Calculated properties

DFT (PBEsol) predicts that cubic Mn<sub>4</sub>Ru<sub>8</sub>SbAs<sub>3</sub> (Pm-3m) has a mass density of 10.51 g/cc, a mean NN distance of 2.574 Å, a unit cell dimension a of 6.012 Å, an average distance between Sb and its 8 nearest neighbours of 2.663 Å and an average distance between As and its 8 nearest neighbours of 2.584 Å.
DFT (PBEsol) gives orthorhombic Ca<sub>2</sub>Al<sub>3</sub>Ga<sub>5</sub> (C222) a mass density of 4.341 g/cc, a mean NN distance of 2.660 Å, a unit cell dimension a of 5.990 Å, a b-axis length of 10.88 Å, a unit cell dimension c of 5.985 Å and an average distance between Al and its 4 nearest neighbours of 2.588 Å.
r2SCAN meta-GGA gives PtBr3 (C2/c) a mass density of 6.431 g/cc, a mean NN distance of 2.466 Å, a unit cell dimension a of 6.508 Å, a b-axis length of 11.29 Å, a unit cell dimension c of 12.48 Å and a β angle of the conventional unit cell of 101.6 deg. When PtBr3 (R-3) is measured, the density is 6.504 g/cm³.
r2SCAN meta-GGA predicts that hexagonal Hf<sub>6</sub>InPb (P-6m2) has a mass density of 13.28 g/cc, a mean NN distance of 3.126 Å, a unit cell dimension a of 6.273 Å, a unit cell dimension c of 5.114 Å, an average distance between In and its 12 nearest neighbours of 3.136 Å and an average distance between Pb and its 12 nearest neighbours of 3.138 Å.
r2SCAN meta-GGA gives tetragonal MgTl<sub>2</sub>SiSe<sub>4</sub> (I-42m) a mass density of 5.973 g/cc, a mean NN distance of 2.578 Å, a unit cell dimension a of 8.128 Å, a unit cell dimension c of 6.539 Å and an average distance between Se and its 2 nearest neighbours of 2.449 Å.
r2SCAN meta-GGA predicts that monoclinic Pd<sub>6</sub>Ag<sub>7</sub>Hg (C2) has a mass density of 11.50 g/cc, a mean NN distance of 2.823 Å, a unit cell dimension a of 4.918 Å, a b-axis length of 20.00 Å, a unit cell dimension c of 4.919 Å and a β angle of the conventional unit cell of 107.9 deg.
HSE06 hybrid DFT predicts that triclinic InAl<sub>3</sub>SbAs<sub>3</sub> (P1) has a mass density of 4.374 g/cc, a mean NN distance of 2.505 Å, a unit cell dimension a of 7.230 Å, a b-axis length of 8.349 Å, a unit cell dimension c of 8.349 Å and an average distance between Sb and its 4 nearest neighbours of 2.650 Å.
r2SCAN meta-GGA gives cubic Ti<sub>8</sub>Mo<sub>4</sub>NiRh<sub>3</sub> (Pm-3m) a mass density of 7.913 g/cc, a mean NN distance of 2.683 Å, a unit cell dimension a of 6.197 Å, an average distance between Ni and its 8 nearest neighbours of 2.682 Å and an average distance between Rh and its 8 nearest neighbours of 2.684 Å.
r2SCAN meta-GGA gives Zr4Si4Te2SeS (I4mm) a mass density of 5.702 g/cc, a mean NN distance of 2.708 Å, a unit cell dimension a of 5.106 Å, a unit cell dimension c of 18.84 Å, an average distance between Se and its 4 nearest neighbours of 2.755 Å and an average distance between S and its 4 nearest neighbours of 2.699 Å.
r2SCAN meta-GGA gives rhombohedral Co<sub>3</sub>Ag<sub>2</sub>PdSb<sub>6</sub> (R-3) a mass density of 8.744 g/cc, a mean NN distance of 2.599 Å, a unit cell dimension a of 6.990 Å, a unit cell dimension c of 16.55 Å, an average distance between Pd and its 8 nearest neighbours of 2.808 Å and an average distance between Ag and its 8 nearest neighbours of 2.845 Å.
DFT (PBEsol) predicts that MgZnHg2SeTe3 (Pmm2) has a mass density of 6.405 g/cc, a mean NN distance of 2.632 Å, a unit cell dimension a of 4.451 Å, a b-axis length of 8.890 Å, a unit cell dimension c of 6.242 Å and an average distance between Zn and its 4 nearest neighbours of 2.636 Å.
r²SCAN+D3(BJ) gives Bi3S4 (C2/m) a mass density of 6.892 g/cc, a mean NN distance of 2.762 Å and an average distance between S and its 3 nearest neighbours of 2.793 Å.
r2SCAN meta-GGA gives CdPbHg6Se8 (Pm) a mass density of 7.279 g/cc, a mean NN distance of 2.691 Å, a unit cell dimension a of 7.249 Å, a b-axis length of 8.839 Å, a unit cell dimension c of 7.672 Å and a β angle of the conventional unit cell of 90.44 deg.
HSE06 hybrid DFT gives β-zirconium molybdate a mass density of 4.737 g/cc, a mean NN distance of 1.819 Å, a unit cell dimension a of 11.38 Å, a b-axis length of 8.012 Å, a unit cell dimension c of 7.480 Å and a β angle of the conventional unit cell of 122.3 deg. Measurements on ZrMo2O8 (C2/c) find a density of 4.771 g/cm³ (monoclinic, powder, X-ray density, X-ray diffraction) and a = 11.433, b = 7.935, c = 7.46 Å (single crystal, single-crystal diffraction, on the paper's own axes).
r2SCAN meta-GGA gives Zr5SeS3 (Cm) a mass density of 5.565 g/cc, a mean NN distance of 2.666 Å, a unit cell dimension a of 14.48 Å, a b-axis length of 3.583 Å, a unit cell dimension c of 10.04 Å and a β angle of the conventional unit cell of 133.7 deg.
DFT (PBEsol) predicts that monoclinic Cs<sub>4</sub>ZnCdSb<sub>2</sub>H<sub>2</sub> (Pm) has a mass density of 4.449 g/cc, a mean NN distance of 2.543 Å, a unit cell dimension a of 7.756 Å, a b-axis length of 4.607 Å, a unit cell dimension c of 10.56 Å and a β angle of the conventional unit cell of 109.3 deg.
r2SCAN meta-GGA predicts that monoclinic Ba<sub>2</sub>InGaBi<sub>2</sub> (Pm) has a mass density of 6.747 g/cc, a mean NN distance of 3.101 Å, an average distance between Ga and its 6 nearest neighbours of 3.148 Å and an average distance between In and its 6 nearest neighbours of 3.258 Å.
r2SCAN meta-GGA predicts that orthorhombic LaLuCr<sub>2</sub>CSi<sub>2</sub> (Cmcm) has a mass density of 6.803 g/cc, a mean NN distance of 2.263 Å, a unit cell dimension a of 5.588 Å, a b-axis length of 15.19 Å, a unit cell dimension c of 5.591 Å and an avg. NN distance (La) of 2.595 Å.
r2SCAN meta-GGA gives cubic Ta<sub>3</sub>W<sub>5</sub> (Im-3m) a mass density of 18.37 g/cc, a mean NN distance of 2.779 Å, a unit cell dimension a of 6.418 Å, an average distance between W and its 8 nearest neighbours of 2.779 Å and an average distance between Ta and its 8 nearest neighbours of 2.779 Å.
HSE06 hybrid DFT gives Ag4ZnCdSi2S4Se4 (P1) a mass density of 4.938 g/cc, a mean NN distance of 2.320 Å, a unit cell dimension a of 7.187 Å, a b-axis length of 7.233 Å, a unit cell dimension c of 7.860 Å and an average distance between Zn and its 4 nearest neighbours of 2.471 Å.
DFT (PBEsol) gives monoclinic Co<sub>4</sub>Fe<sub>4</sub>Pd<sub>3</sub>PtNi<sub>4</sub> (C2/m) a mass density of 10.53 g/cc, a mean NN distance of 2.531 Å, a unit cell dimension a of 8.889 Å, a b-axis length of 10.28 Å, a unit cell dimension c of 5.062 Å and a β angle of the conventional unit cell of 124.5 deg.
r2SCAN meta-GGA predicts that monoclinic BaCu<sub>2</sub>InSe<sub>3</sub>S (Cm) has a mass density of 5.462 g/cc, a mean NN distance of 2.552 Å, a unit cell dimension a of 8.542 Å, a b-axis length of 9.624 Å, a unit cell dimension c of 6.396 Å and a β angle of the conventional unit cell of 131.5 deg.
r2SCAN meta-GGA predicts that MgCd2HgSeTe3 (P1) has a mass density of 5.678 g/cc, a mean NN distance of 2.734 Å, a unit cell dimension a of 8.723 Å, a b-axis length of 8.723 Å, a unit cell dimension c of 9.082 Å and an average distance between Cd and its 4 nearest neighbours of 2.787 Å.
r2SCAN meta-GGA gives NbPtAg4 (P2/m) a mass density of 11.78 g/cc, a mean NN distance of 2.758 Å and an average distance between Ag and its 12 nearest neighbours of 2.891 Å.